NbWSe2Te2 [P3m1] (+1% biaxial strain in the (0001) plane) was studied in rev-vdW-DF2 (remark: doubtful: the average over energy may be far from the value at the Fermi level itself, and can even change the other way), where its electronic DOS in a window of about ±0.4 eV centered on the Fermi energy equals 0.478 states/eV per atom.
Within PET-OMat-S (machine-learned potential), intermetallic NbIrCuAl5 [No. 156] is found to have a lowest zone-center optical phonon frequency (negative if imaginary) of 82.87 1/cm.
Within r²SCAN, B2 VRu [Pm-3m] (+1.2% uniaxial strain along [111]) is found to have an electronic DOS in a window of about ±0.2 eV centered on the Fermi energy of 1.571 states/eV per atom, an average v_F of 3.158 10⁵ m/s, an energy difference ΔE with respect to the unstrained lattice of 1.604 meV per atom and an applied uniaxial stress (σ > 0 for tension) of 3.200 GPa.
Within DFT-LDA, C50H56F4N4S2 [No. 2] (remark: doubtful) is found to have a m_e* of 1.79 m0.
Rb2CdSnTe4 (rubidium cadmium tin telluride) [No. 121] was studied in GGA-PBEsol (remark: doubtful), where its average high-frequency dielectric constant equals 7.939 and its orientationally averaged refractive index in the long-wavelength limit equals 2.818.
Within r²SCAN, D019 Fe3Ge [P63/mmc] is found to have an average volume per atom of 12.3 Å^3/atom. In experiments on Fe3Ge (P63/mmc), the volume is 12.21 Å³/atom (diffraction).
Ge2H12B2N2 [P21/c] (at 3 GPa) was studied in rVV10, where its m_e* equals 0.58 m0.
Within DFT-LDA, intermetallic Ta2WAl [No. 123] is found to have a formation energy per atom of -0.11 eV atom⁻¹.
Within MACE-MPA-0 (machine-learned potential), RbScHf2O6 (rubidium scandium hafnium oxide) [No. 123] is found to have a bulk elastic modulus of 132 GPa.
SrGeCl6 [No. 225] was studied in r²SCAN, where its bulk elastic modulus equals 25 GPa.
Within r²SCAN, HgAl2Po4 [No. 82] ((001) biaxial strain, ε = +1%) is found to have an average volume per atom of 36.1 Å^3/atom.
intermetallic Y3Au2Cu3 [No. 189] was studied in GGA-PBEsol, where its electronic DOS in a window of about ±0.2 eV centered on the Fermi energy equals 0.786 states/eV per atom.